Calculations on orthorhombic Ge3SiAs4Se4 (space group Pnn2, No. 34) with r²SCAN+rVV10 (remark: without LO-TO splitting) yield a highest optical phonon frequency at Γ of 440 1/cm.
With r²SCAN+rVV10, we obtain for orthorhombic Rb2SiAs2 (space group Ibam, No. 72) (remark: without LO-TO splitting) a highest optical phonon frequency at Γ of 415 1/cm.
Calculations on monoclinic SbTeO3F (space group P21, No. 4) with r²SCAN+D4 (remark: without LO-TO splitting) yield a highest optical phonon frequency at Γ of 786 1/cm.
Calculations on monoclinic ThBeB2O6 (space group P21, No. 4) with DFT (r2SCAN) (remark: without LO-TO splitting) yield a highest optical phonon frequency at Γ of 1172 1/cm.
With DFT (r2SCAN), we obtain for monoclinic ScNa3Br6 (space group P21/c, No. 14) (remark: without LO-TO splitting) a highest optical phonon frequency at Γ of 258 1/cm.
Calculations on cubic Cs2SiF6 (space group Fm-3m, No. 225) with hybrid DFT (HSE06) (remark: without LO-TO splitting) yield a highest optical phonon frequency at Γ of 722 1/cm. As measured, Cs2SiF6 (Fm-3m) has a highest zone-centre phonon of 723 cm⁻¹ (powder, infrared absorption in Nujol mull).
Calculations on orthorhombic VBiBa2O6 (space group Cmc21, No. 36) with DFT (r2SCAN) (remark: without LO-TO splitting) yield a highest optical phonon frequency at Γ of 842 1/cm.
With r²SCAN+rVV10, we obtain for rhombohedral Mo2O6·H2O (space group R3, No. 146) (remark: without LO-TO splitting) a highest optical phonon frequency at Γ of 3471 1/cm.
With DFT (r2SCAN), we obtain for KHoTi2O6 (space group Pbcm) (remark: without LO-TO splitting) a highest optical phonon frequency at Γ of 827 1/cm.
Calculations on tetragonal PbCs2ClF3 (space group I4mm, No. 107) with r²SCAN+rVV10 (remark: without LO-TO splitting) yield a highest optical phonon frequency at Γ of 301 1/cm.
Calculations on perovskite KMgF3 (space group Pm-3m) with r²SCAN+rVV10 (remark: without LO-TO splitting) yield a highest optical phonon frequency at Γ of 491 1/cm. When KMgF3 (Pm-3m) is measured, the highest zone-centre phonon is 457 cm⁻¹ (at room temperature, by far-infrared reflectivity, on a single crystal).
With r²SCAN+rVV10, we obtain for SrCaIBr3 (space group Pc) (remark: without LO-TO splitting) a highest optical phonon frequency at Γ of 209 1/cm.